Task: estimate the BLYP result for the (0001) surface plane of CrSi2-type tantalum digermanide (thickness t = 11.2 Å).
Answer: computed band gap 0.00 eV
Experimentally, bulk TaGe2 (C40, P6222) has a band gap of 0 eV (a metal, no gap).

Task: estimate the PBEsol result for a (001) film of ScN (about 11 Å thick, with Al for the outermost Sc).
Answer: mean distance to the nearest neighbour 2.099 Å, height between the outermost atoms 8.781 Å and distance from a replaced site to the nearest atom of the rest of the film 1.990 Å

Q: What does PBE+D3(BJ) give for a P substitutional on S (site 1 of 4) in Nb1 S8 Ta3 (Pmm2) (1-in-16 replacement)?
A: The substitution energy is 1.88 eV.

Q: What does PBEsol give for the (110) surface plane of Co1 Fe2 Ni1 (P4/mmm) (thickness t = 8.1 Å)?
A: The net moment is 2.01 μB per atom.

Q: What does PBE give for Li1 Na1 Se1 (F-43m)?
A: The computed band gap is 2.51 eV.

Task: estimate the PET-OMat-S+D3(BJ) (machine-learned potential) result for a neutral Mg-on-Li antisite defect in Nowotny–Juza LiMgAs (48-atom supercell, elemental reference states).
Answer: defect formation energy 0.55 eV

Q: What does SevenNet-0 (machine-learned potential) give for C1 Ge1 Si2 (Pmn2<sub>1</sub>)?
A: The volume is 14.8 Å³ per atom.

Task: estimate the LDA result for an atomically thin sheet of Mo1 S4 W1 (Pm) (1L nanosheet).
Answer: ionization potential 6.05 eV

Task: estimate the PBE result for a (001)-oriented film of iron monosilicide (FeSi) (~9 Å thick, outermost Fe replaced by Ni).
Answer: density of states within about 0.2 eV of the Fermi level 0.632 states/eV per atom

Task: estimate the LDA result for an As substitutional on Sb in half-Heusler yttrium platinum antimonide (1-in-8 replacement) (remark: doubtful: the result may owe much to the strain of another method's geometry).
Answer: computed gap between filled and empty levels 0.000 eV

Task: estimate the rVV10 result for a Br substitutional on Te (site 2 of 3) in Mo1 S1 Te3 V1 (P3m1) (1-in-12 replacement).
Answer: density of states within about 0.4 eV of the Fermi level 0.357 states/eV per atom, spin polarisation near the Fermi level -30.95 %, net spin moment of the cell 2.907 μB and largest spin moment on one atom 0.692 μB

Q: What does LDA give for a Sn substitutional on Ga (site 2 of 2) in Ga3 In5 N8 (P-4) (1-in-6 replacement)?
A: The computed gap between filled and empty levels is 0.000 eV.

Q: What does PBEsol give for the (010) surface plane of arsenopyrite (iron arsenide sulfide) (thickness t = 5.6 Å) (remark: doubtful)?
A: The ionization potential is 5.01 eV.

Q: What does PBE+D3(BJ) give for Se4 Sn1 Ti1 (C2/m)?
A: The energy of formation is -0.68 eV per atom.

Q: What does r2SCAN+rVV10 give for F substituting for O (site 2 of 3) in MoO3-II (P21/m) (1 in 24) (remark: doubtful: the moment doesn't fit the electron count, so bands are partly filled on this k-mesh)?
A: The net spin moment of the cell is 0.556 μB and the largest spin moment on one atom is 0.062 μB.

Task: estimate the PBE result for iron palladium (FePd) (R-3m).
Answer: net moment 1.59 μB per atom
Measurements on Fe0.5Pd0.5 (alloy, Fm-3m) find a saturation moment per atom of 1.586 μB.

Q: What does rev-vdW-DF2 give for an atomically thin sheet of alpha-germanium(II) selenide (2 ML)?
A: The ionization potential is 4.72 eV.
Experimentally, GeSe (orthorhombic (GeS-type, Pnma)) has an ionisation energy of 5.47 eV (photoemission).

Q: What does r2SCAN give for the (100) surface of RhCo (Pmmn) (5.2 Å film) (remark: doubtful)?
A: The work function is 4.54 eV.

Q: What does MACE-MPA-0 (machine-learned potential) give for Al3As2PO12 (C2)?
A: The bulk modulus is 27 GPa.

Task: estimate the PET-MAD-S 1.6 (machine-learned potential) result for the (110) surface plane of sphalerite zinc telluride (thickness t = 15.0 Å).
Answer: surface energy 0.35 J/m²
In experiments on the (110) surface of ZnTe (F-43m), the surface energy is 0.56 J/m² ((110) face, fracture energy, fracture experiments).

Task: estimate the rVV10 result for a Fe substitutional on Mo in Mo1 Nb1 Te4 (P-6m2) (1-in-4 replacement).
Answer: substitution energy 1.21 eV

Q: What does PBE give for the (001) surface plane of Au1 In2 Sn2 (C2/m) (thickness t = 19.1 Å) (remark: doubtful)?
A: The density of states within about 0.2 eV of the Fermi level is 0.497 states/eV per atom.

Q: What does PBEsol give for the (11-20) surface plane of Al1 In1 P2 (P3m1) (thickness t = 8.0 Å)?
A: The electron affinity is 3.92 eV.

Q: What does PBEsol+D3 give for CuAu-I ordered InGaAs2 (P-4m2)?
A: The computed band gap is 0.00 eV.
Experiment gives Ga0.5In0.5As (alloy, F-43m) a band gap of 0.81 eV.

Q: What does SCAN give for a neutral native Se interstitial in Mo2 S3 Se1 (P3m1) (24 atoms per supercell)?
A: The computed gap between filled and empty levels is 0.000 eV.

Task: estimate the PBE result for C1 Ge5 (Imm2).
Answer: density of states within about 0.2 eV of the Fermi level 0.080 states/eV per atom

Q: What does PBE give for Ba1 Cu1 Ga1 P2 (I-4m2)?
A: The lattice constant a is 3.967 Å and the lattice constant c is 13.29 Å.

Task: estimate the LDA result for TaNb3Mo2 (P-3m1).
Answer: density of states within about 0.4 eV of the Fermi level 0.841 states/eV per atom

Task: estimate the PET-OMAD-S (machine-learned potential) result for Nb3 Te4 (P6<sub>3</sub>/m).
Answer: energy of formation -0.48 eV per atom

Task: estimate the PBEsol result for a Mg substitutional on In in delafossite silver indium oxide (25% Mg doping).
Answer: lattice constant a 3.227 Å, lattice constant c 18.60 Å, mean distance from the doped site to its 6 nearest neighbours 2.119 Å and change in volume per atom -4.298 %

Task: estimate the PBE result for F substituting for O in rutile SnO2 (P42/mnm) (under +3% of biaxial strain in the (001) plane, 12.5% F).
Answer: lattice constant a 4.965 Å, lattice constant c 3.295 Å, mean distance from the doped site to its 3 nearest neighbours 2.273 Å and change in volume per atom 3.333 %

Task: estimate the PBEsol result for the (110) surface plane of Ta1 W1 (Cmme) (thickness t = 5.2 Å).
Answer: surface energy 3.44 J/m²